We ran r2SCAN on MnSn2 (I4/mcm) and found that its cell volume per atom is 21 A^3/atom. As measured, it has a volume of 20.13 Å³/atom (diffraction).
We ran a test of r²SCAN's magnetic order (no splitting calculated) on Sr4NiRe2O12 (R-3m) (remark: not an altermagnet) and found that its HSE06-calculated average altermagnetic (AM) splitting of opposite-spin bands is 0.000 eV.
When ZrTiW4 (F-43m) is calculated with r2SCAN, the ΔEf is 0.0 eV atom⁻¹.
When RhPdSb (P21/m) (no spin) is calculated with r2SCAN, the cell volume per atom is 17 A^3/atom.
When CaBeAs2 (Fmm2) is calculated with r2SCAN, the mass per unit volume is 4.31 g cm⁻³, the energy relative to competing phases is 22 meV atom⁻¹ and the electronic density of states at the Fermi level N(EF) is 0.02 per eV per atom.
We ran HSE06 on PdSnS (P213) and found that its cell volume per atom is 19 A^3/atom.
We ran HSE06 on MoO3 (R3m) and found that its theoretical min. direct gap is 4.54 eV. In the lab, MoO3 (orthorhombic alpha-MoO3, Pnma) shows a smallest direct gap of 3.2 eV (nanostructure, diffuse reflectance spectroscopy).
We ran r2SCAN on YMn2Pd9 (P4/mmm) and found that its theoretical bandgap is 0.0 eV.
When Fe5SiO8 (R3m) (species: O2) is calculated with r²SCAN+U, the energy liberated on incorporation of O2 is 4.91 eV per molecule and the first-step O2 uptake by mass is 2.6 %.
When the (221) Nb3GaSi surface (Cmmm) is calculated with r2SCAN, the vacuum work function is 4.5 eV.
We ran the RPA on the volume (on r²SCAN's orbitals) on MnCoSi2 (P21) and found that its RPA equilibrium volume is 11.29 A^3/atom.
When SrICl (Pnma) (gap: HSE06, wavelength: 589, thickness: 500) is calculated with r²SCAN+rVV10 with independent particles and HSE06's gap, where absorption reaches 1 per μm, the absorption onset (α = 1 μm⁻¹) is 5.58 eV.
We ran r2SCAN on the (211) surface of pyrite-type PdN2 (Pa-3) and found that its surface formation energy is 0.1 J m-2.
When Sr2Fe2O5 (Fmmm) is calculated with HSE06, the theoretical bandgap is 3.2 eV. Experiment gives Sr2Fe2O5 (Ima2) a band gap of 2.0 eV (film, optical transmission edge).
We ran r2SCAN on the (010) Sc3RhC4 surface (C2/m) and found that its surface formation energy is 1.9 J m-2.
When GeTe2 (P-3m1) is calculated with r²SCAN+rVV10, the incompressibility is 59 GPa.